First-principles data

Ba2CuO3 [Immm, no. 71], point defect Al_{Cu}, substituted fraction x = 1/5
functional: BEEF-vdW
remark: doubtful: the average over energy may be far from the value at the Fermi level itself, and can even change the other way
density of states within about 0.4 eV of the Fermi energy: 0.116 states/eV per atom

MgYRh(10-10) surface [P-62m, no. 189], 12.5 Å slab
functional: optB88-vdW
density of states within about 0.2 eV of the Fermi energy: 0.466 states/eV per atom

TaSn2 [P6222]
functional: GGA-PBEsol
volume per atom: 20 Å3/atom
lab value: TaSn2 (Fddd): volume = 22.04 Å³/atom (diffraction)

NbVO5(010) surface [P21/m, no. 11], 7.4 Å slab
functional: GGA-PBEsol
VBM depth below vacuum: 6.8 eV

CoRhF6(11-20) surface [R-3, no. 148], 9.9 Å slab
functional: GGA-PBEsol
surface energy γ: 0.8 J/m^2

PbSnSSe(10-10) surface [R-3m, no. 166], 6.0 Å slab
functional: GGA-PBEsol
EA: 4.2 eV

ZnBi2MnO6 [R3, no. 146], point defect V_{Bi}× (site 2 of 2), 30-atom supercell, elemental reference states
functional: r²SCAN+rVV10
E_f: 6.0 eV

BaAu5(10-10) surface [P6/mmm, no. 191], 12.0 Å slab
functional: rev-vdW-DF2
remark: doubtful
density of states within about 0.2 eV of the Fermi energy: 0.393 states/eV per atom

La2CdZnSbPO2 [I212121, no. 24]
functional: GGA-PBEsol
volume per atom: 20 Å3/atom

ordered Hf0.25Zr0.25Ti0.5O2 [P2, no. 3]
functional: PBEsol+U
remark: doubtful: it includes the strain energy of another functional's geometry
ΔH_mix relative to ZrTiO4 (P2/c) and HfTiO4 (P2/c): -1.516 meV atom⁻¹

6H hexagonal perovskite Ba3SrTa2O9, point defect Se_{O} (5-fold site), substituted fraction x = 1/18
functional: r²SCAN0
calculated widest band gap in the vicinity of the Fermi level: 4.423 eV
calculated energy of the lowest unoccupied state relative to the highest occupied state: 4.423 eV

Sc4CN [C2/m, no. 12], point defect B_{i}×, simulation box of 36 atoms
functional: SG4
density of states within about 0.4 eV of the Fermi energy: 0.696 states/eV per atom

Nb5MoC3N3 [P3m1]
functional: r2SCAN meta-GGA
density of states within about 0.4 eV of the Fermi energy: 0.366 states/eV per atom

NaCuF3 [Pnma], (001) surface, 10.7 Å film
functional: HSE12s
remark: doubtful: it includes the strain energy of another functional's geometry
surface energy γ: 0.4 J/m^2

MgCd2HgTe4 [Pm]
functional: GGA-PBEsol
calculated widest band gap in the vicinity of the Fermi level: 0.485 eV
calculated energy of the lowest unoccupied state relative to the highest occupied state: 0.485 eV

Fe6SiSn2 [P-62m]
functional: WC
calculated energy band gap: 0.0 eV

CsAsF4 [C2, no. 5]
functional: GGA-PBEsol
ΘD (elastic): 116.2 K

C40 MoSi2
functional: GGA-PBEsol
cell parameter a: 4.577 Å
c: 6.570 Å
lab value: a = 4.596, c = 6.55 Å (CrSi2 type, hexagonal, 300 K)

RhCu4Al5(110) surface [P4/m, no. 83], 9.3 Å slab
functional: HSE06 hybrid DFT
density of states within about 0.2 eV of the Fermi energy: 0.258 states/eV per atom

AuSn5Sb4 [I4/mmm, no. 139], point defect Sn_{i}×, simulation box of 30 atoms
functional: r2SCAN meta-GGA
remark: doubtful: a reported test of magnetic order or of stability may not show what is said of it
greatest distance moved by any host atom: 2.612 Å

Nb3WMo2(010) surface [Cm, no. 8], 4.8 Å slab
functional: HSE06 hybrid DFT
density of states within about 0.2 eV of the Fermi energy: 0.684 states/eV per atom

Nb4CoRh3 [Fmm2, no. 42]
functional: SevenNet-l3i5 (machine-learned potential)
highest Gamma-point phonon wavenumber of the calculated cell: 196.3 cm-1

Pd3Au [I4/mmm, no. 139]
functional: v2-sregTM
density of states within about 0.2 eV of the Fermi energy: 1.579 states/eV per atom
average band velocity magnitude at EF: 2.312 10⁵ m/s

D019 Ti3Sn [P63/mmc], Li substituting for Sn, 1 in 6
functional: HSE06 hybrid DFT
remark: doubtful: it includes the strain energy of another functional's geometry
ΔE_sub: 2.4 eV

Nb6CN2(10-10) surface [P-31m, no. 162], 9.2 Å slab
functional: r2SCAN meta-GGA
surface energy γ: 2.8 J/m^2

Ba3SrAs [R-3m, no. 166], point defect La_{Ba}, substituted fraction x = 1/21
functional: GGA-PBEsol
density of states within about 0.4 eV of the Fermi energy: 1.274 states/eV per atom

TaMoSe4, point defect Ta_{Mo}× in a sheet, 36-atom supercell, elemental reference states
functional: MS0
remark: doubtful: it includes the strain energy of another functional's geometry
E_f: -0.7 eV

YbCuBi [P63mc]
functional: HSE06 hybrid DFT
remark: doubtful: it includes the strain energy of another functional's geometry
formation energy from the elements: -0.6 eV per atom

V2Ru3Ir3 [Pm], neutral Ir vacancy (site 1 of 3), 32-atom cell, from the pure elements
functional: PET-OMat-S (machine-learned potential)
E_f: 2.7 eV

rutile TiO2(110) surface, 6.5 Å slab
functional: Buckingham (force field)
surface energy γ: 1.7 J/m^2
lab value: TiO2 (rutile, P42/mnm): mean surface energy = 2.2 J/m² (surface enthalpy)

InPS2Se2(100) surface [C2, no. 5], 11.8 Å slab
functional: DFT-LDA
EA: 4.5 eV

ordered Ta0.5Nb0.5W1.75Mo0.25 [P3m1, no. 156], point defect V_{W}× (next to 4 Ta and 4 W), 36-atom supercell, elemental reference states
functional: AM05
remark: doubtful: it includes the strain energy of another functional's geometry
E_f: 4.4 eV